Calculated properties

At the HSE06 level, chalcopyrite copper aluminum sulfide shows an average volume per atom of 18.7 A^3/atom. Experiment gives it a volume of 18.57 Å³/atom (diffraction).
At the HSEsol level, EuGe16Te31 (P1) shows an average volume per atom of 34.0 A^3/atom.
At the r2SCAN level, Y7Co6Al5 (C2/m) shows an average volume per atom of 19.1 A^3/atom.
According to r2SCAN, Cs4CaIn2As4 (Pccm) has an average volume per atom of 39.2 A^3/atom.
According to r2SCAN+D4, P2Te3O14 (R-3m) has an average volume per atom of 13.6 A^3/atom.
At the r2SCAN level, SrCu2O2 (C2/m) shows an average volume per atom of 16.6 A^3/atom.
At the r2SCAN+rVV10 level, titanium trisulfide (TiS3) (P2_1/m) shows an average volume per atom of 18.6 A^3/atom. Experimentally, TiS3 (P21/m) has a volume of 18.12 Å³/atom (293 K, diffraction).
At the r2SCAN+rVV10 level, HgCdZn2Te4 (I-4) shows an average volume per atom of 31.2 A^3/atom.
According to r2SCAN, Ti3Pt2B4 (P-3m1) has an average volume per atom of 11.0 A^3/atom.
According to r2SCAN, ZrAl2 (Imma) has an average volume per atom of 18.1 A^3/atom.
According to r2SCAN, Ag3Zn4 (P6_3/m) has an average volume per atom of 15.4 A^3/atom.
According to r2SCAN+rVV10, AlIrI2Br4 (C2/c) has an average volume per atom of 29.1 A^3/atom.